Calculations on YIrP (P$\bar{6}$m2) with vdW-DF2 yield a Θ$_{D}$ (elastic) of 251.2 K.
Calculations on ordered LaP$_{0.25}$Sb$_{0.25}$As$_{0.5}$ (Cmmm) (-1.5% biaxial strain in the (001) plane) with DFT-PBEsol yield a density of electronic states g(E) within roughly 0.2 eV on either side of the Fermi level of 0.135 states/eV per atom, an energy relative to the unstrained structure of 5.567 meV per atom and an avg. in-plane stress (+ = tension) of -2.047 GPa.
Calculations on HfTiMoCo (P4mm) with DFT-PBEsol yield a lowest q = 0 optical phonon frequency ν$_{opt}$ (minus sign if imaginary) of 105.3 1/cm.
Calculations on C$_{4}$H$_{3}$N$_{3}$ (Pc) (+4.5% uniaxial strain along [001], other dimensions held) with HSE06+D3 (remark: doubtful) yield a CBM effective mass of 3.45 m_e.
Calculations on 2H-YCuO$_{2}$ (P6$_{3}$/mmc) (-2.4% biaxial strain in the (10-10) plane) with DFT-r2SCAN yield a volume of 14.9 A^3/atom.
With r²SCAN+D3(BJ), we obtain for Hf$_{2}$SnS$_{2}$Se$_{4}$ (P3m1) (at 2 GPa) a CBM effective mass of 0.44 m_e.
With DFT-PBEsol, we obtain for Li$_{2}$Ba$_{2}$SbBi (P$\bar{6}$m2) (+3% shear strain between [0001] and [11-20]) (remark: doubtful) a CBM effective mass of 0.32 m_e.
With DFT (LDA), we obtain for HfHgGa$_{2}$ (P4/mmm) a theoretical electronic band gap of 0.00 eV.
With MACE-MPA-0 (machine-learned potential), we obtain for Ca$_{2}$RuTaO$_{6}$ (C2/m) a volume of 12.3 A^3/atom.
With DD-RSH-CAM, we obtain for C$_{4}$H$_{12}$Br$_{6}$O$_{4}$Ta$_{2}$ (P$\bar{1}$) (-4.5% biaxial strain in the (001) plane) a theoretical minimum direct band gap of 4.956 eV.
With DFT-r2SCAN, we obtain for Cu$_{6}$MgGe (Amm2) a formation enthalpy of 0.00 eV per atom.
With DFT-PBEsol, we obtain for lithium metasilicate (Cmc2$_{1}$) (+3.6% uniaxial strain along [010]) a unit-cell parameter a of 9.324 Å, a unit-cell edge length b of 5.576 Å, a unit-cell edge length c of 4.621 Å, a mass per unit volume of 2.487 g/cm3, a mean distance to the closest neighbouring atom of 1.731 Å and a minimum distance from O to its nearest neighbors of 1.608 Å. Experiment gives Li2SiO3 (Cmc21) a = 9.394, b = 5.404, c = 4.649 Å (298 K, diffraction, on the paper's own axes). Experiment gives unstrained Li2SiO3 (Cmc21) a density of 2.52 g/cm³.
Calculations on LuCoF$_{5}$ (C2/c) with DFT-HSE06 yield a volume of 14.4 A^3/atom.
With rev-vdW-DF2, we obtain for C$_{6}$H$_{3}$I$_{3}$ (P2$_{1}$2$_{1}$2$_{1}$) (at 1.5 GPa) a volume of 16.8 A^3/atom. Experimentally, C6H3I3 (P212121) at ambient pressure has a volume of 18.62 Å³/atom (161 K, diffraction).
Calculations on Ag$_{6}$Cu$_{2}$Zn (Fmmm) with DFT-PBEsol (remark: without LO-TO splitting) yield a maximum zone-center phonon frequency (no LO-TO splitting) of 190 1/cm.
Calculations on Sr$_{3}$Mg$_{2}$P$_{4}$ (C2/m) (+2% biaxial strain in the (100) plane) with vdW-DF2 yield an energy relative to the unstrained structure of 6.024 meV per atom and an avg. in-plane stress (+ = tension) of 1.833 GPa.
Calculations on CBrN (I4mm) (at 2 GPa) with rMGGAC yield a 50th-percentile optical transition energy of 9.072 eV.
Calculations on FeGa$_{2}$Al$_{6}$ (P$\bar{6}$2m) (spins parallel) with DFT (LDA) yield a density of electronic states g(E) within roughly 0.4 eV on either side of the Fermi level of 0.357 states/eV per atom, a near-E$_{F}$ spin polarization of -0.24 % and a maximum local spin moment of 0.330 μB.
Calculations on C4H8N2O2Se (P-1) with HSE06+D3 yield a volume of 9.9 A^3/atom.
Calculations on C$_{16}$H$_{10}$ZnN$_{4}$O$_{2}$ (P$\bar{1}$) (at 2 GPa) with rVV10 (remark: without LO-TO splitting) yield a maximum zone-center phonon frequency (no LO-TO splitting) of 3151 1/cm.
Calculations on iron(III) antimonate (I4$_{1}$md) (+2.4% biaxial strain in the (001) plane) with optB88-vdW yield a magnetization M of 0.00 Bohr magnetons per atom.
Calculations on MgCuCl3 (R-3) with DFT-r2SCAN (remark: doubtful: it relaxed to a cell whose proportions differ from the given one's by over 8%) yield a harmonic mean of the directional hole effective masses of 6.652 m_e.
With DFT-HSE06, we obtain for cadmium metastannate (R$\bar{3}$c) (+2% biaxial strain in the (0001) plane, other dimensions held) a theoretical electronic band gap of 2.09 eV. As measured, unstrained CdSnO3 (Pnma) has a band gap of 3.0 eV (powder).
With DFT-r2SCAN, we obtain for Nb$_{2}$Ir$_{3}$Co$_{3}$ (P$\bar{6}$m2) a density of electronic states g(E) within roughly 0.2 eV on either side of the Fermi level of 0.773 states/eV per atom, a near-E$_{F}$ spin polarization of -48.21 % and a maximum local spin moment of 1.396 μB.